PET-OMAD-S (machine-learned potential) run on Cs2Se3 (space group Cmc21) finished: atomic volume = 35.8 Å³ per atom; vs expt.: volume = 37.86 Å³/atom (diffraction)
MACE-MPA-0+D3(BJ) (machine-learned potential) run on Al3PAsSb (space group Cm) finished: atomic volume = 23.4 Å³ per atom
DFT-LDA run on PbCdTe2 (space group R3m) finished: atomic volume = 35.4 Å³ per atom
DFT (PBE) run on BaAg2ZrO4 (space group C2/m) finished: atomic volume = 18.9 Å³ per atom
EAM (force field) run on CoCu4 (space group C2/m) finished: atomic volume = 11.7 Å³ per atom
MACE-MPA-0 (machine-learned potential) run on Mg3CdZn4O8 (space group P3m1) finished: atomic volume = 12.8 Å³ per atom
SevenNet-0 (machine-learned potential) run on vacancy-ordered double perovskite Rb2SnCl6 finished: atomic volume = 31.9 Å³ per atom; vs expt.: volume = 28.94 Å³/atom (diffraction)
PBE+D3(BJ) run on Mo3SSe4Te (space group Cm) finished: atomic volume = 20.0 Å³ per atom
PET-OMat-S (machine-learned potential) run on chalcopyrite CdSnP2 (space group I-42d) finished: atomic volume = 26.2 Å³ per atom
PW91 run on Mg3ZnO4 (space group Pm-3m) finished: atomic volume = 9.7 Å³ per atom
vdW-DF-cx run on TiNbO4 (space group Cmmm) finished: atomic volume = 11.1 Å³ per atom
r2SCAN meta-GGA run on Sr2HfSiO6 (space group Fm-3m) finished: atomic volume = 11.6 Å³ per atom
PET-OMat-S (machine-learned potential) run on Zr3WO8 (space group P1) finished: atomic volume = 12.0 Å³ per atom
SCAN run on Al6As2PSb3 (space group P31m) finished: atomic volume = 25.5 Å³ per atom
DFT (PBEsol) run on rock-salt GdS (remark: not the ground state) finished: atomic volume = 21.1 Å³ per atom
SevenNet-l3i5 (machine-learned potential) run on HfTiO4 (space group P2/c) finished: atomic volume = 13.0 Å³ per atom
DFT (PBE) run on InGa2As3 (space group P3m1) finished: atomic volume = 25.8 Å³ per atom
SevenNet-l3i5 (machine-learned potential) run on rutile TiO2 finished: atomic volume = 10.7 Å³ per atom; vs expt.: volume = 10.40 Å³/atom (diffraction)
DFT (PBE) run on Sr4Hf2ZrSnO12 (space group P2/m) finished: atomic volume = 14.1 Å³ per atom
r2SCAN meta-GGA run on Lu3GaO6 (space group R-3) finished: atomic volume = 12.8 Å³ per atom
CHGNet 0.3.0 (machine-learned potential) run on TaV3O8 (space group C2/m) finished: atomic volume = 10.9 Å³ per atom
MACE-MPA-0 (machine-learned potential) run on K4SeS4 (space group P-43m) finished: atomic volume = 31.8 Å³ per atom
MACE-MPA-0+D3(BJ) (machine-learned potential) run on Zn2InAl2GaO8 (space group Cm) finished: atomic volume = 10.9 Å³ per atom
PET-MAD-S 1.6 (machine-learned potential) run on Ga2AlSb3 (space group Imm2) finished: atomic volume = 29.1 Å³ per atom
r2SCAN meta-GGA run on Sc3GaInN5 (space group Fmm2) finished: atomic volume = 11.4 Å³ per atom
MACE-MPA-0 (machine-learned potential) run on V3RuCo2Si3 (space group Imm2) finished: atomic volume = 14.4 Å³ per atom
DFT-LDA run on NiBr2 (space group R-3m) finished: atomic volume = 21.3 Å³ per atom; vs expt.: volume = 24.21 Å³/atom (diffraction)
MACE-MPA-0 (machine-learned potential) run on Zr3NbMoWN6 (space group Cm) finished: atomic volume = 11.6 Å³ per atom
DFT (PBE) run on Ca2HgSn (space group I4/mmm) finished: atomic volume = 28.5 Å³ per atom
r2SCAN+D3(BJ) run on NbW3S3Se4Te (space group Cm) finished: atomic volume = 20.5 Å³ per atom
MACE-MPA-0 (machine-learned potential) run on Ti2N2O (space group Cmc2_1) finished: atomic volume = 16.9 Å³ per atom
PET-OMat-S (machine-learned potential) run on Sc3AlN4 (space group R-3m) finished: atomic volume = 10.8 Å³ per atom